- WSSe [P-3m1], +3% biaxial strain in (0001), no Poisson relaxation: LDA (VWN) calculated band gap 0.62 eV [observed: WSSe (P3m1): optical gap = 1.9 eV (film, 1 layer, 0 K, photoluminescence)]
- NaLiMn2S4 [Pm], -4.5% biaxial strain in (001), no Poisson relaxation: PBE density of states within about 0.2 eV of the Fermi level 0.405 states/eV per atom, spin polarisation near the Fermi level 99.99 %, largest spin moment on one atom 3.757 μB, energy relative to the unstrained cell 15.26 meV/atom, mean in-plane stress, positive in tension -2.587 GPa
- MnNi [Amm2], uniaxially strained by +1% along [010]: LDA largest spin moment on one atom 2.332 μB, energy relative to the unstrained cell 0.652 meV/atom, uniaxial stress, positive in tension 1.623 GPa
- HfZrN2 [P-6m2]: LDA formation energy -2.15 eV per atom
- Ga4TeSe2S [R3m], -2.25% uniaxial strain along [11-20], other dimensions held: PBE+D3(BJ) (remark: doubtful: the gap is so narrow that the bands may be inverted) hole mass (harmonic mean over directions) 0.241 m_e
- Ga2AlAs3 [I-4m2], (001) biaxial strain, ε = +1%: r²SCAN calculated band gap 1.23 eV
- Mg3Zn5O8 [P3m1], +2% biaxial strain in (11-20), no Poisson relaxation: MACE-MPA-0+D3(BJ) (machine-learned potential) energy relative to the unstrained cell 8.447 meV/atom, mean in-plane stress, positive in tension 5.374 GPa
- MgZn2O3 [P3m1], (0001) biaxial strain, ε = +1.5%: PBE mean electron effective mass 0.21 electron masses
- Ga3AlN4 [Cm], (001) biaxial strain, ε = -1%: PBE longest distance from Al to its first shell of neighbours 1.909 Å, strain normal to the (001) plane 0.698 %
- Hf2ZrTi2N5 [R-3m]: WC (remark: doubtful: it includes the strain energy of another functional's geometry) formation energy -1.90 eV per atom
- Ba2ZnN2 [I4/mmm], (100) biaxial strain, ε = -1%: LDA (remark: doubtful: the gap is so narrow that the bands may be inverted) hole mass (harmonic mean over directions) 0.615 m_e
- Pb4SnTe5 [C2/m]: MACE-MPA-0 (machine-learned potential) formation energy -0.41 eV per atom
- GeSiO4 [C2]: r²SCAN shortest distance from Si to its first shell of neighbours 1.611 Å, longest distance from Si to its first shell of neighbours 1.620 Å
- In2GaAl3P6 [Cm], uniaxially strained by -2% along [010]: GFN1-xTB (tight binding) energy relative to the unstrained cell 2.691 meV/atom, uniaxial stress, positive in tension -1.885 GPa
- In2NP [P-3m1]: rev-vdW-DF2 volume 17.0 Å³ per atom
- TaNbCo3Ga [P-6m2]: PBE lattice constant a 4.906 Å, lattice constant c 7.671 Å, density 10.81 g/cm³, mean distance to the nearest neighbour 2.500 Å, shortest distance from Ga to its first shell of neighbours 2.413 Å, longest distance from Ga to its first shell of neighbours 2.417 Å
- SnSiC2 [P3m1], uniaxially strained by +1.5% along [1-100]: PBEsol mean transverse strain -0.279 %
- Mg3CdO4 [Pm-3m]: PET-OMat-S (machine-learned potential) volume 11.0 Å³ per atom
- Ga8Se7S [P3m1], (0001) biaxial strain, ε = -3.6%: TASK calculated band gap 2.34 eV
- indium mononitride (InN) [F-43m]: PET-OMAD-S (machine-learned potential) volume 15.5 Å³ per atom [observed: InN (P63mc): volume = 15.39 Å³/atom (diffraction)]
- MgCd2Se3 [P2_1], uniaxially strained by -0.5% along [010]: vdW-DF mean electron effective mass 0.13 electron masses
- SbB6N7 [Fmm2]: r2SCAN+D3(BJ) volume 10.1 Å³ per atom
- Ga3AsBi2 [P3m1]: revPBE density of states within about 0.2 eV of the Fermi level 0.123 states/eV per atom
- cubic SrSnO3 [Pm-3m], on the lattice of CaSnO3: GW (G₀W₀@PBE) calculated band gap 3.65 eV [observed: unstrained SrSnO3 (Pnma): band gap = 4.16 eV]